Crystal & Symmetry & System & Method & Remark & Result & expt. \\
\hline
Fe$_3$NiN & Pm-3m, cubic & external pressure of 6 GPa & PBE & doubtful & total DOS at the Fermi energy 1.329 states/eV per atom & - \\
L12 ScAl$_3$ & - & - & PBEsol & - & bulk modulus 92 GPa & bulk modulus 99 GPa (L1_2, 298 K) \\
La$_2$GaAlO$_6$ & P4/mbm, tetragonal & - & PBEsol & - & density 6.968 g cm⁻³; mean distance to the closest neighbouring atom 2.027 Å; lattice parameter a 5.388 Å; lattice parameter c 7.726 Å & - \\
ordered Ge$_{0.25}$Si$_{0.75}$ & P3m1, trigonal & biaxial ε$_∥$ = +1.5%, (0001) plane & r2SCAN & without LO-TO splitting & highest-frequency Γ mode without LO–TO splitting 482 cm-1 & Ge0.25Si0.75 (diamond-type random alloy, Fd-3m): highest zone-centre phonon 502 cm⁻¹ (film, 300 K, Raman scattering) \\
ordered Cd$_{0.8}$Hg$_{0.2}$Se & P3m1, trigonal & P3m1-ordered, unlike-pair fraction 10% & r2SCAN & - & computed E$_{gap}$ 0.36 eV & - \\
SrCaSnZrO$_6$ & F-43m, cubic & - & r2SCAN & - & density 5.272 g cm⁻³; mean distance to the closest neighbouring atom 2.204 Å; lattice parameter a 8.175 Å; average nearest-neighbor distance at the 6-coordinate Sn site 2.029 Å & - \\
SnPbSeTe & R3m, rhombohedral & uniaxial ε_[0001] = -3.6%, ε$_⊥$ = 0 & rev-vdW-DF2 & - & mean distance to the closest neighbouring atom 3.049 Å; shortest Sn nearest-neighbour distance 2.996 Å; longest Sn–neighbour distance in the first coordination sphere 3.141 Å & - \\
GaTe & - & freestanding sheet & PET-OMat-S+D3(BJ) (machine-learned potential) & without LO-TO splitting & highest-frequency Γ mode without LO–TO splitting 280 cm-1 & - \\
HgGa$_2$S$_4$ & P-42m, tetragonal & - & PBE & doubtful & average ε$_∞$ 6.840; n$_∞$ (orientational average) 2.615 & HgGa2S4 (I-4): refractive index 2.5549 (at 600.9 nm, along c, 298 K) \\
SnCdSe2 & - & sheet, +3% uniaxial strain along a shortest lattice vector & PBE & - & electron effective mass m* 0.35 m_e & - \\
TaSiC2 & P3m1 & +3% biaxial strain in the (0001) plane, other dimensions held & r2SCAN & - & computed E$_{gap}$ 0.00 eV & - \\
Ti$_2$CN & Pmmn, orthorhombic & uniaxial [010] strain of -0.8% & PBEsol & - & volume per atom 9.5 A^3/atom & - \\
Li$_4$Ti$_3$Cr$_5$O$_{16}$ & Cm, monoclinic & - & PBE+U & - & maximum local spin moment 2.970 μ_B & - \\
WNbMo$_2$ & C2/m, monoclinic & - & LDA & - & mean density of states in a window of roughly ±0.2 eV centred on E$_F$ 0.459 states/eV per atom; average Fermi velocity 7.461 10⁵ m/s & - \\
14H-SiC & P3m1 & -0.8% uniaxial strain along [1-100] & EDIP (force field) & - & volume per atom 10.3 A^3/atom & unstrained SiC (P3m1): volume 10.35 Å³/atom (diffraction) \\
CuAl & P-6m2, hexagonal & uniaxial [0001] strain of -2.25% & PBE & without LO-TO splitting & highest-frequency Γ mode without LO–TO splitting 319 cm-1 & - \\